Calculated properties

Cs1 Lu7 S11 [Cmce, no. 64] by B3LYP -> average volume per atom 26.6 A^3/atom [expt.: volume = 25.13 Å³/atom (293 K, diffraction)]
Rh2S3 [Pbcn] by r²SCAN -> E_f -0.62 eV per atom [expt.: formation enthalpy = -243 kJ/mol (orthorhombic, 298 K)]
Mg10Si3O14(OH)4 [Pnn2] by RPBE -> isotropic shear modulus 79.9 GPa, orientation-averaged Young's modulus 198 GPa, ν (polycrystalline) 0.237, C11 231 GPa, C12 52.8 GPa, C13 82.0 GPa [expt.: Mg10Si3O14(OH)4 (superhydrous B, Pnnm): shear modulus = 96.99 GPa (Hill average of single-crystal elastic constants), Poisson's ratio = 0.24 (Hill average of single-crystal elastic constants)]
weissbergite (thallium antimony sulfide) [P-1, no. 2] by GGA-PBEsol -> ε_inf 12.2 [expt.: electronic permittivity = 10.732 (300 K, refractive index dispersion)]
pyrite-type nickel disulfide [Pa-3, no. 205] by r²SCAN+D3 -> bulk modulus B0 98 GPa [expt.: bulk modulus = 109 GPa (vaesite, linear P-V fit to 4 GPa, static compression)]
B1 rubidium chloride by PBE0 (remark: without LO-TO splitting) -> ω_max(Γ) 106 cm⁻¹ [expt.: RbCl (Fm-3m): highest zone-centre phonon = 118 cm⁻¹ (film, far-infrared transmission)]
Ba6BiB3S12 [P21/c], on the r2SCAN+rVV10 structure by HISS -> calculated E_gap 3.83 eV
AlCl3 [C2/m] by BEEF-vdW, with its ensemble's spread -> E_f -1.64 eV per atom [expt.: formation enthalpy = -704.2 kJ/mol (298.15 K)]
Al1 Ge1 Nd1 [I41md, no. 109] by r²SCAN+D3 -> E_f -0.79 eV per atom
Bi1 Er1 Pd1 [F-43m, no. 216] by GGA-PBE -> isotropic shear modulus 37.6 GPa, orientation-averaged Young's modulus 97.6 GPa, ν (polycrystalline) 0.299, C11 127 GPa, C12 58.0 GPa, C13 58.0 GPa [expt.: Young's modulus = 110 GPa (half-Heusler, polycrystal, spark plasma sintered, PEM)]
stibnite antimony(III) sulfide, using the r2SCAN-rVV10 relaxed structure by r²SCAN (remark: of the electrons alone, at long wavelengths) -> refractive index n 3.34, birefringence magnitude 0.909 [expt.: refractive index = 4.46 (stibnite, at 589.3 nm, 293 K), size of the birefringence = 0.37 (stibnite, single crystal, at 431 nm, difference of two measured principal indices)]
B2 cesium iodide by RPBE -> ωTO(Γ) 31.2 cm⁻¹ [expt.: zone-centre TO phonon = 63.71 cm⁻¹]